At the r2SCAN level, a platinum substitutional on nickel (next to 10 Cu and 2 Ni) in Ni5Cu7 (No. 12) (substitution level 1/15) shows an a-axis lattice constant of 10.67 Å, a cell length b of 3.535 Å, a cell length c of 7.942 Å, a ⟨d⟩ from the doped site to its 12 NNs of 2.557 Å and a volumetric strain based on volume per atom of 1.848 %. At the PBEsol level, Ge7C (No. 215) shows an empirically estimated Vickers hardness of 7.532 GPa, a v_L (polycrystal) of 5.247 km s⁻¹, an aggregate shear-wave velocity V_S of 3.025 km s⁻¹ and a θ_D from the mean sound velocity of 369.5 K. At the WC level, the (010) surface of Ca2ZrO4 (Pbam) (4.9 Å film) (remark: doubtful: it includes the strain energy of another functional's geometry) shows an E_surf of 1.34 J m⁻². According to r2SCAN, a scandium substitutional on zirconium in Zr2AuB2 (No. 65) (substitution level 1/12) has a ΔE_sub of 0.20 eV. According to r2SCAN, Na substituting for Sr (5-fold site) in Sr2HgP2 (Cmc21) (25% Na) has an a-axis lattice constant of 4.296 Å, a cell length c of 7.504 Å and a volumetric strain based on volume per atom of -0.257 %. At the MS1 level, the HfNi2As2(11-20) surface (No. 164) (d_slab = 5.9 Å) (remark: doubtful: it includes the strain energy of another functional's geometry) shows an E_surf of 1.35 J m⁻². According to r2SCAN, CoNiGe (P-62m) has a formation enthalpy of -0.03 eV/atom. According to HSE06, the (110) surface of MgZrCo2 (Fm-3m) (4.3 Å film) has an electronic density of states near the Fermi level (within about 0.2 eV) of 0.649 states/eV per atom. At the HSE06 level, the TaRhCoZn(1 1 0) surface (No. 216) (d_slab = 4.2 Å) shows an electronic density of states near the Fermi level (within about 0.2 eV) of 0.423 states/eV per atom, a near-E_F spin polarization of -35.44 % and a maximum local spin moment of 1.583 μ_B. At the optB88-vdW level, the Y3Zn2Si4(1 1 0) surface (No. 12) (d_slab = 11.3 Å) (remark: doubtful: it includes the strain energy of another functional's geometry) shows an E_surf of 1.30 J m⁻². At the PBEsol level, a lead substitutional on germanium in BeCdGeO4 (No. 82) (substitution level 1/5) shows a ΔE_sub of 3.73 eV. At the HSE06 level, CaY2In9 (No. 123) shows an electronic density of states near the Fermi level (within about 0.4 eV) of 0.401 states/eV per atom. At the HSE06 level, a slab cut parallel to the (101) plane of Fe8N (thickness ≈ 8 Å) shows an electronic density of states near the Fermi level (within about 0.2 eV) of 0.323 states/eV per atom, a near-E_F spin polarization of -44.93 % and a maximum local spin moment of 3.180 μ_B. At the AM05 level, Zn substituting for Al in BaPd2Al (R-3m) (1 in 8) (remark: doubtful: it includes the strain energy of another functional's geometry) shows a ΔE_sub of 0.59 eV. At the r2SCAN level, F substituting for N (next to 2 Hf, 3 Nb and 1 Zr) in HfZrNb2N4 (C2/m) (4.17% F) shows an a-axis lattice constant of 10.55 Å, a cell length b of 3.187 Å, a cell length c of 5.513 Å, a ⟨d⟩ from the doped site to its 6 NNs of 2.473 Å and a volumetric strain based on volume per atom of 0.887 %. At the PET-OMat-S (machine-learned potential) level, Pt2CoPdNi4Si4 (No. 107) shows a modulus of rigidity (Hill average) of 68.04 GPa, a Young's modulus (Voigt–Reuss–Hill average) of 183.3 GPa, a Γ-point frequency of the computational cell's topmost phonon branch of 450.7 cm⁻¹, an E_mix (ref. PtPdNi2Si2 and PtCoNi2Si2, both P4mm) of 2.896 meV per atom, a Poisson's ratio (Voigt–Reuss–Hill average) of 0.347 and a v_L (polycrystal) of 5.394 km s⁻¹. According to rVV10, Nb2MoWSe8 (No. 25) has a formation enthalpy of -0.65 eV/atom. According to r2SCAN, a zinc substitutional on platinum (site 2 of 4) in Zr2NbPt9 (No. 123) (substitution level 1/18) has an a-axis lattice constant of 3.994 Å, a cell length c of 12.10 Å, a ⟨d⟩ from the doped site to its 12 NNs of 2.844 Å and a volumetric strain based on volume per atom of 0.072 %. At the HSE06 level, a neutral copper antisite on the magnesium site in Mg3Y3IrAgCu (No. 143) (pure-element reservoirs, 27-atom supercell) (remark: doubtful: it includes the strain energy of another functional's geometry) shows an E_f of 0.27 eV. At the PBEsol level, the Nb5Te4(1 1 0) surface (No. 87) (d_slab = 7.3 Å) shows an E_surf of 0.61 J m⁻². According to HISS+SOC, the (10-10) surface of Cs2ThI6 (P-3m1) (7.2 Å film) has a theoretical band gap of 4.32 eV. At the MACE-MPA-0+D3(BJ) (machine-learned potential) level, a sheet of Li2ThBr6 (P-31m) (1 layer) shows a formation enthalpy of -1.89 eV/atom. At the PBEsol level, the Ca2W2N5(0 0 1) surface (No. 12) (d_slab = 5.7 Å) shows an electronic density of states near the Fermi level (within about 0.2 eV) of 0.255 states/eV per atom. According to optPBE-vdW, a neutral zirconium antisite on the copper site in ZrCu4Zn (No. 216) (periodic cell with 24 atoms) has an electronic density of states near the Fermi level (within about 0.4 eV) of 0.513 states/eV per atom. At the HSE06 level, Mg2SeTe (No. 123) shows an a-axis lattice constant of 4.048 Å, a cell length c of 5.704 Å, a density ρ of 4.534 g/cc, an average nearest-neighbor distance of 2.852 Å and a minimum nearest-neighbour distance of 2.852 Å. At the r²SCAN+SOC level, a sulfur substitutional on nitrogen in δ′-Ti2N (No. 141) (substitution level 1/10) shows an electronic density of states near the Fermi level (within about 0.4 eV) of 0.486 states/eV per atom. According to HSE06, Sc4PdAg3 (No. 123) has a theoretical band gap of 0.00 eV. Experimentally, Ag2HgI4 (I-4) has a band gap of 2.45 eV (nanostructure, diffuse reflectance). At the LDA level, beta-Ag2HgI4 shows a theoretical largest gap near E_F of 1.229 eV and a theoretical HOMO-LUMO gap of 1.229 eV. At the r²SCAN+D3(BJ)-ATM+SOC level, the BaCu2GaS4(1 0 0) surface (No. 121) (d_slab = 9.5 Å) (remark: doubtful: it includes the strain energy of another functional's geometry) shows an E_surf of 0.51 J m⁻². According to r2SCAN, Sc4BBr3Cl2 (No. 12) has a volume per atom of 22.7 Å^3/atom. At the PBEsol level, the MnAl(1 0 1) surface (No. 141) (d_slab = 6.6 Å) shows an average nearest-neighbor distance of 2.551 Å, a vertical distance between the film's topmost and bottommost nuclei of 5.638 Å and a minimum nearest-neighbour distance of 2.518 Å. According to r2SCAN, the Zr4TiC5(1 1 0) surface (No. 139) (d_slab = 9.2 Å) has an E_vac − E_F of 3.96 eV.